Simulation summary

With PET-OMat-S (machine-learned potential), we obtain for Sc$_3$ZrCu$_2$ (#123) (+2.4% biaxial strain in the (001) plane) (remark: without LO-TO splitting) a highest-frequency Γ mode without LO–TO splitting of 210 cm-1.
With r2SCAN, we obtain for HfZrN2O (I4mm) (remark: without LO-TO splitting) a highest-frequency Γ mode without LO–TO splitting of 778 cm-1.
With HSE06, we obtain for ordered HgS0.25Se0.25Te0.5 (R3m, rhombohedral) (remark: without LO-TO splitting) a highest-frequency Γ mode without LO–TO splitting of 245 cm-1.
With PET-MAD-S 1.6 (machine-learned potential), we obtain for Y$_2$PTe (#166) (remark: without LO-TO splitting) a highest-frequency Γ mode without LO–TO splitting of 284 cm-1.
Calculations on Mg$_4$Au$_4$Al$_3$Ga (#215) with MACE-MPA-0 (machine-learned potential) (remark: without LO-TO splitting) yield a highest-frequency Γ mode without LO–TO splitting of 262 cm-1.
With optB88-vdW, we obtain for TeBr$_3$ (#8) (at 1 GPa) (remark: without LO-TO splitting) a highest-frequency Γ mode without LO–TO splitting of 211 cm-1.
With MEAM (force field), we obtain for D022 VNi3 (I4/mmm) (-0.75% biaxial strain in the (001) plane) (remark: without LO-TO splitting) a highest-frequency Γ mode without LO–TO splitting of 430 cm-1.
With PBEsol, we obtain for RbCaSbI$_6$ (#149) (remark: without LO-TO splitting) a highest-frequency Γ mode without LO–TO splitting of 190 cm-1.
Calculations on CdHgS2 (P-4m2) (at 4 GPa) with Stillinger-Weber (force field) (remark: without LO-TO splitting) yield a highest-frequency Γ mode without LO–TO splitting of 395 cm-1.
With HSE06, we obtain for Mg2Cd2Hg2TeS5 (C2) (-1.5% uniaxial strain along [010]) (remark: without LO-TO splitting) a highest-frequency Γ mode without LO–TO splitting of 336 cm-1.
With PBEsol, we obtain for Li$_3$Tl$_2$Br$_5$ (#12) (+1% biaxial strain in the (001) plane) (remark: without LO-TO splitting) a highest-frequency Γ mode without LO–TO splitting of 338 cm-1.
Calculations on AsF3 (Pna21) (at 1.5 GPa) with rVV10 (remark: without LO-TO splitting) yield a highest-frequency Γ mode without LO–TO splitting of 642 cm-1.
With PBEsol, we obtain for CdZn$_3$S$_4$ (#156) (remark: without LO-TO splitting) a highest-frequency Γ mode without LO–TO splitting of 341 cm-1.
Calculations on MgGa2Se4 (P-42m) with PBEsol (remark: without LO-TO splitting) yield a highest-frequency Γ mode without LO–TO splitting of 300 cm-1.
Calculations on KNaMg$_2$Sn$_4$O$_{10}$F$_2$ (#12) with PBEsol (remark: without LO-TO splitting) yield a highest-frequency Γ mode without LO–TO splitting of 746 cm-1.
Calculations on NbCoPtSi$_2$ (#119) with PET-OMat-S (machine-learned potential) (remark: without LO-TO splitting) yield a highest-frequency Γ mode without LO–TO splitting of 546 cm-1.
With rVV10, we obtain for GeSb$_2$Te$_4$ (#160) (+2% biaxial strain in the (0001) plane) (remark: without LO-TO splitting) a highest-frequency Γ mode without LO–TO splitting of 163 cm-1. In experiments on GeSb2Te4 (alloy, R-3m), the highest zone-centre phonon is 172.5 cm⁻¹ (film, Raman scattering at 633 nm).
Calculations on Mg$_2$PtAl (#194) with HSE06 (remark: without LO-TO splitting) yield a highest-frequency Γ mode without LO–TO splitting of 344 cm-1.
Calculations on CsRb$_2$InI$_6$ (#146) (on the lattice of CsRb2YI6) with r2SCAN (remark: without LO-TO splitting) yield a highest-frequency Γ mode without LO–TO splitting of 124 cm-1.
With PBEsol, we obtain for HgZnSTe (#24) (+0.75% uniaxial strain along [001]) (remark: without LO-TO splitting) a highest-frequency Γ mode without LO–TO splitting of 294 cm-1.
With r2SCAN, we obtain for L21 MnFe2Ga (Fm-3m) (remark: not the ground state; without LO-TO splitting) a highest-frequency Γ mode without LO–TO splitting of 276 cm-1.
With HSE06+D3, we obtain for TaO$_2$H (#160) (remark: without LO-TO splitting) a highest-frequency Γ mode without LO–TO splitting of 2233 cm-1.
Calculations on ordered NaAlS0.5Te0.5Se (C2, monoclinic) with r2SCAN (remark: without LO-TO splitting) yield a highest-frequency Γ mode without LO–TO splitting of 430 cm-1.
With r2SCAN, we obtain for Ca$_2$BiSb$_2$ (#71) (+2.4% biaxial strain in the (100) plane) (remark: without LO-TO splitting) a highest-frequency Γ mode without LO–TO splitting of 172 cm-1.
With HSE06, we obtain for TlIO3 (R3m) (remark: without LO-TO splitting) a highest-frequency Γ mode without LO–TO splitting of 790 cm-1.
With rVV10, we obtain for TiSSe (#186) (on the lattice of SnSSe) (remark: without LO-TO splitting) a highest-frequency Γ mode without LO–TO splitting of 269 cm-1.
With r2SCAN, we obtain for Ag2ZnSiO4 (I-42m) (remark: without LO-TO splitting) a highest-frequency Γ mode without LO–TO splitting of 876 cm-1.
Calculations on BeHg$_3$Se$_2$Te$_2$ (#35) with PBEsol (remark: without LO-TO splitting) yield a highest-frequency Γ mode without LO–TO splitting of 456 cm-1.
With PBEsol, we obtain for NaAg$_2$InCl$_6$ (#146) (-4.5% biaxial strain in the (0001) plane) (remark: without LO-TO splitting) a highest-frequency Γ mode without LO–TO splitting of 269 cm-1.
Calculations on Sn$_6$STe$_5$ (#164) with SG4 (remark: without LO-TO splitting) yield a highest-frequency Γ mode without LO–TO splitting of 185 cm-1.
Calculations on Mg$_4$Mn$_4$Si$_3$Ge (#107) (+0.5% uniaxial strain along [110]) with r2SCAN (remark: not the ground state; doubtful: the cells may be in different spin or electronic states, so their differences needn't come from the stated change; without LO-TO splitting) yield a highest-frequency Γ mode without LO–TO splitting of 345 cm-1.
With EAM (force field), we obtain for CuAl5 (C2/m) (remark: without LO-TO splitting) a highest-frequency Γ mode without LO–TO splitting of 311 cm-1.